CrGe (P213): theory against experiment

Lattice constant a
- calculated, r²SCAN: 4.809 Å
- expt.: 4.789 Å (FeSi type (B20))

Debye temperature
- calculated, r²SCAN: 422 K
- expt.: 480 K (single crystal, calorimetric, T^3 term of the specific heat below 10 K)